DFT results

Na2SbAsSe4 (#5) was studied in DD-RSH-CAM with spin-orbit coupling, where its computed band gap Eg equals 1.0 eV.

Within r2SCAN, HgGaF4 (#2) is found to have a formation enthalpy of -2.4 eV/atom.

Within r2SCAN, Ca2Pd3Al (R-3m) is found to have a 300 K resistivity of 8-nm-wide square nanowires calculated with the r²SCAN functional of 21.7 μΩ·cm.

Within r2SCAN, La4Nb3O12(AsO4) (#81) is found to have a net magnetization of 0.0 μB/atom.

TlCuThTeSe2 (Cmcm) was studied in r2SCAN+rVV10, where its static k value equals 18.

Cs2PO3 (#12) was studied in r2SCAN, where its formation enthalpy equals -2.3 eV/atom.

PbSb2O6-type CaSb2O6 (carriers: electrons) was studied in full matrix elements in PBEsol, on HSE06's bands, where its μn computed using full matrix elements equals 92 cm²/(V s).

Within r2SCAN, of the electrons alone, at long wavelengths, ScTa3N6 (#148) is found to have a real part of the refractive index of 3.109 and a double refraction of 0.128.

Ti2NbIn (Fm-3m) (pair: Nb Ti) was studied in a learned potential, in random cells that it relaxed and DFT didn't, where its ordering energy from a machine-learned potential equals 93 meV per atom.

Within HSE06, ilmenite MgTiO3 is found to have a net magnetization of 0.0 μB/atom.

CsCdSb (#194) was studied in r2SCAN, where its mass per unit volume equals 4.97 g/cm³, its decomposition energy (negative if stable) equals -70 meV per atom and its cohesive energy equals 1.97 eV/atom.

Within r2SCAN+rVV10, RbAuBr2Cl (#12) is found to have an average volume per atom of 31 Å³/atom.

Within HSE06, RbBaAs (#189) is found to have a computed minimum direct energy gap of 0.98 eV.

Within HSE06, BaYCuTe3 (Cmcm) is found to have a computed minimum direct energy gap of 1.52 eV, a mass per unit volume of 5.91 g/cm³ and a decomposition energy (negative if stable) of -39 meV per atom.

Hg2InNbF6 (P-31m) was studied in r2SCAN+rVV10, where its mass per unit volume equals 6.79 g/cm³, its decomposition energy (negative if stable) equals 60 meV per atom, its cohesive energy equals 3.98 eV/atom and its D(EF) equals 0.08 per eV per atom.

Within r2SCAN, delafossite PdRhO2 is found to have a room-temperature resistivity of 14 μΩ·cm. As measured, PdRhO2 (R-3m) has a resistivity of 10 μΩ cm (in the basal plane, 300 K, ion-beam-patterned bar).

Tl2InI3 (#65) was studied in HSE06, where its computed band gap Eg equals 1.3 eV.

Y2MgSn (#225) was studied in PBEsol, where its net magnetization equals 0.0 μB/atom.

Ca2ThS3 (#129) was studied in r2SCAN, where its mass per unit volume equals 4.87 g/cm³, its decomposition energy (negative if stable) equals 21 meV per atom, its cohesive energy equals 5.46 eV/atom and its D(EF) equals 0.29 per eV per atom.

LiCaCd (Imm2) (wavelength: 633, thickness: 10) was studied in PBEsol, from the optical spectrum, where its ħω_p (Drude) equals 4.55 eV.

Within r2SCAN, InGaSeS (#186) is found to have an average electron effective mass of 0.16 m0.

Within r2SCAN, LiSr3SbO6 (#167) is found to have a computed minimum direct energy gap of 4.39 eV.

ThCO4 (#141) (temperature: 600) was studied in Boltzmann equation in r2SCAN, where its orientationally averaged κ_lat at 600 K from r2SCAN equals 6.3 W/(m K), its lattice thermal conductivity along the least conductive direction at 600 K (BTE, r2SCAN) equals 5.26 W/(m K), its κL,max/κL,min at 600 K (r2SCAN, BTE) equals 1.59, its average frequency-normalised phonon linewidth at 600 K (Boltzmann transport, r2SCAN) equals 2.2 % and its off-diagonal fraction κOD/κL at 600 K (BTE, r2SCAN) equals 7 %.

Within PBEsol, LiMgPd2 (Fm-3m) is found to have a room-temperature resistivity of 3 μΩ·cm.

CrSeBr (#131) was studied in r2SCAN, where its formation enthalpy equals -0.9 eV/atom.

TiIrSn (F-43m) was studied in r2SCAN, where its formation enthalpy equals -0.7 eV/atom.

Within r2SCAN, from the optical spectrum, Li3Pd2ZnGe2 (#115) is found to have a ħω_p (Drude) of 6.74 eV.

Within r2SCAN, Hf2AuSb3 (#115) is found to have a mass per unit volume of 11.22 g/cm³, a decomposition energy (negative if stable) of 29 meV per atom, a cohesive energy of 4.44 eV/atom and a D(EF) of 0.47 per eV per atom.

CdCN2 (R-3m) was studied in r2SCAN+rVV10, where its static k value equals 11.

LuBeF5 (#15) was studied in r2SCAN, where its mass per unit volume equals 4.50 g/cm³ and its cohesive energy equals 5.75 eV/atom.

HgAu2I4 (C222) was studied in r2SCAN+rVV10, where its average volume per atom equals 36 Å³/atom.

LiSrGaN2 (#14) was studied in HSE06, where its computed band gap Eg equals 3.1 eV.